{"formula": "chalcopyrite-type zinc tin diphosphide", "xc": "r2SCAN+D4", "remark": "without LO-TO splitting", "highest zone-center phonon frequency [cm-1]": 361}
{"formula": "calcite calcium carbonate", "measured": "volume = 12.26 Å³/atom (diffraction)", "xc": "B3LYP", "volume [Å³/atom]": 12.6}